Calculated properties

HSE06 predicts that Ag1 Li1 O4 Sr2 [P4/mmm] (+3% uniaxial strain along [001]) has a lowest optical phonon at the zone centre (negative if imaginary) of 81.57 cm⁻¹. PBEsol gives Al2 Ba1 Mg1 Zn2 [P-3m1] an elastic constant C33 of 79.57 GPa, an elastic constant C44 of 25.68 GPa, a Drude plasma energy (mean over directions) of 4.193 eV, a Drude plasma energy (in the basal plane) of 4.389 eV, a Drude plasma energy (along c) of 3.771 eV and a resistivity times mean free path, ρλ (mean over directions) of 17.23 10⁻¹⁶ Ω m². LDA predicts that Zn5OSe4 [I-4m2] has a mean electron mass of 0.08 electron masses. HSE06 predicts that Al2 Ga2 N3 P1 [P3m1] (+0.8% biaxial strain in the (0001) plane) has a lowest optical phonon at the zone centre (negative if imaginary) of 78.33 cm⁻¹. LDA (VWN) gives Ag2AuIn [P4/mmm] a density of states within about 0.2 eV of the Fermi level of 0.286 states/eV per atom and a mean Fermi velocity of 11.74 10⁵ m/s. PET-OMat-S (machine-learned potential) gives Sc4Ga3N7 [R-3m] a lowest optical phonon at the zone centre (negative if imaginary) of -83.01 cm⁻¹. GFN1-xTB (tight binding) predicts that Mo1 S3 Se1 Ti1 [P3m1] (+2.25% uniaxial strain along [11-20]) (remark: doubtful: it relaxed to a cell whose proportions differ from the given one's by over 8%) has a volume of 18 Å³ per atom. SOGGA gives Pt2 Ta5 [I4/mmm] a volume of 17 Å³ per atom. r2SCAN predicts that Ba1 Cu2 Ge1 S4 [P3<sub>1</sub>21] (+1.6% biaxial strain in the (0001) plane) has an energy relative to the unstrained cell of 3.757 meV/atom and a mean in-plane stress, positive in tension of 1.706 GPa. HSE06 predicts that Ba3Ti2O7 [Fmm2] (-2.25% uniaxial strain along [010]) has a calculated smallest direct gap of 4.185 eV. r2SCAN gives Al2 Ga1 N3 [P6<sub>3</sub>mc] (at 12 GPa) a volume of 10 Å³ per atom. HSE06 predicts that V2Ru2Co3Pt [Fmmm] has a density of states within about 0.4 eV of the Fermi level of 0.428 states/eV per atom and a highest zone-centre vibration of the computed cell of 311.5 cm⁻¹. BEEF-vdW predicts that Lu2 Nb1 Se8 Ta1 [P2] has a volume of 25 Å³ per atom. r2SCAN gives Ag1 H6 Li1 Na1 Rh1 [P3m1] a static permittivity of 7. PBEsol predicts that Ru1 Ta2 Ti2 [I4/mmm] has a resistivity times mean free path, ρλ (in the basal plane) of 5.402 10⁻¹⁶ Ω m², a resistivity times mean free path, ρλ (along c) of 23.10 10⁻¹⁶ Ω m², a Poisson's ratio (Hill average) of 0.323, a longitudinal speed of sound in a polycrystal of 4.959 km/s, a transverse speed of sound in a polycrystal of 2.538 km/s and an elastic Debye temperature of 334.6 K. r²SCAN+D4 gives Ag2 S5 Sr2 Th1 [C2/m] a hole mass (harmonic mean over directions) of 0.847 m_e. r2SCAN predicts that Mg3 S2 Se1 Te3 Zn3 [Cm] has a mean electronic relative permittivity of 5.601 and a long-wavelength refractive index (mean over directions) of 2.367. SCAN gives Ag3 Br1 Se3 Te1 [R3m] a hole mass (harmonic mean over directions) of 0.859 m_e. HSE06+D3 predicts that CdI2-type VI2 [P-3m1] (-1.5% uniaxial strain along [1-100]) has a net moment of 1.0 μB per atom. LDA predicts that Ta2Pd3Ag [P4mm] has a volume of 15 Å³ per atom. PBEsol gives zinc telluride [P6<sub>4</sub>22] (-0.8% uniaxial strain along [1-100]) a volume of 25 Å³ per atom. Experiment gives unstrained ZnTe (F-43m) a volume of 28.08 Å³/atom (diffraction). LDA gives Cu1 Hf1 Pd1 Sn1 [F-43m] an elastic constant C44 of 79.16 GPa and a Poisson's ratio (Hill average) of 0.393. DD-PBE0 predicts that Y2O2Se [I4/mmm] has a calculated band gap of 3.2 eV. rVV10 predicts that Bi2 S2 Te1 [C2/m] has a lattice constant a of 7.334 Å, a lattice constant b of 4.239 Å, a lattice constant c of 9.886 Å, a density of 6.795 g/cm³, a mean distance to the nearest neighbour of 2.896 Å and a mean distance from Bi to its 3 nearest neighbours of 2.799 Å. HSE06 gives CuAuSb4 [Fdd2] a density of states within about 0.4 eV of the Fermi level of 0.359 states/eV per atom and a highest zone-centre vibration of the computed cell of 185.0 cm⁻¹. PBEsol gives CsTlTe [P3m1] a bulk modulus of 15 GPa. SevenNet-0 (machine-learned potential) gives Cd4 Mg2 S3 Se3 [P2/m] (remark: without LO-TO splitting) a top optical phonon of 264 cm⁻¹. PBEsol gives Y3Au3Ag3Al2Ga [Imm2] (+2.4% uniaxial strain along [001]) a density of states within about 0.4 eV of the Fermi level of 0.375 states/eV per atom, an energy relative to the unstrained cell of 1.469 meV/atom and a uniaxial stress, positive in tension of 0.948 GPa. PET-OMAD-S (machine-learned potential) gives Ba1 Cu1 Mg1 [P-6m2] (remark: without LO-TO splitting) a top optical phonon of 216 cm⁻¹. PBEsol predicts that Co4 Ni1 Pt1 [P6/mmm] (at 6 GPa) has a lowest optical phonon at the zone centre (negative if imaginary) of 52.08 cm⁻¹. PBEsol gives Ag2 Ca1 Cl6 Pb1 [R3] a mean electron mass of 1.13 electron masses. PET-OMAD-S (machine-learned potential) predicts that Pt2CuAl [P4/mmm] has an energy of formation of -0.7 eV per atom.